SnSi4C5 in R3m, +3% uniaxial strain along [11-20], other dimensions held by DFT (LDA) => mean electron effective mass 0.36 m_e
InLiNiZr$_2$ in Cmmm, +1% (001) biaxial strain by MACE-MPA-0 (machine-learned potential) => volume 18.8 Å³/atom
Mo$_4$S$_7$Se in Cm by r2SCAN+D3(BJ) => volume 18.2 Å³/atom
CdGa$_4$MgO$_8$ in F$\bar{4}$3m by DFT (LDA) => mean electron effective mass 0.24 m_e
NbSe$_2$Te$_2$W in P3m1, -3% (0001) biaxial strain by optB88-vdW => density of states within about 0.2 eV of the Fermi level 0.602 states/eV per atom, energy relative to the unstrained cell 24.09 meV/atom, mean in-plane stress, positive in tension -5.338 GPa
CoFeNi in I4mm by DFT-PBEsol => net magnetic moment 1.64 μB/atom; vs measured: Fe0.3333Co0.3333Ni0.3333 (alloy, Fm-3m): saturation moment per atom 1.7 μB (5 K, SQUID magnetometry)
chalcopyrite InLiTe$_2$ in I$\bar{4}$2d by DFT-PBEsol (remark: without LO-TO splitting) => highest zone-center phonon frequency 333 cm-1
HfO$_6$Sr$_2$Ti in Fm$\bar{3}$m, -1.2% axial strain in the [001] direction by SevenNet-0+D3(BJ) (machine-learned potential) => energy relative to the unstrained cell 1.711 meV/atom, uniaxial stress, positive in tension -3.604 GPa
AlGaP$_2$ in P3m1, keeping the GaAlAs$_2$ lattice by PBE+D3(BJ) => lowest optical phonon at the zone centre (negative if imaginary) 97.08 cm⁻¹
Al$_3$N$_4$Sc in Cm, +2% biaxial strain in (100), no Poisson relaxation by GLLB-SC (remark: doubtful) => hole mass (harmonic mean over directions) 2.770 m_e
GaLuO$_3$ in R3c by DFT-PBEsol (remark: without LO-TO splitting) => highest zone-center phonon frequency 644 cm-1
Nb$_2$Se$_3$Te in P3m1, P3m1-type order, 20% pairs of dissimilar atoms by PBE+D3(BJ) => density of states within about 0.4 eV of the Fermi level 0.734 states/eV per atom
Al$_2$InSb$_3$ in P1, +3% axial strain in the [001] direction by r2SCAN+D3(BJ)-ATM => hole mass (harmonic mean over directions) 0.148 m_e, energy relative to the unstrained cell 6.481 meV/atom, uniaxial stress, positive in tension 2.269 GPa
La2CoTiO6 in P4/mmm by AM05 => density of states within about 0.2 eV of the Fermi level 0.181 states/eV per atom, spin polarisation near the Fermi level -10.60 %
Ta2NbCo9 in P-3m1, at 5 GPa by DFT (LDA) => computed band gap 0.00 eV
AlGa$_5$N$_6$ in Cm by LAK => hole mass (harmonic mean over directions) 0.511 m_e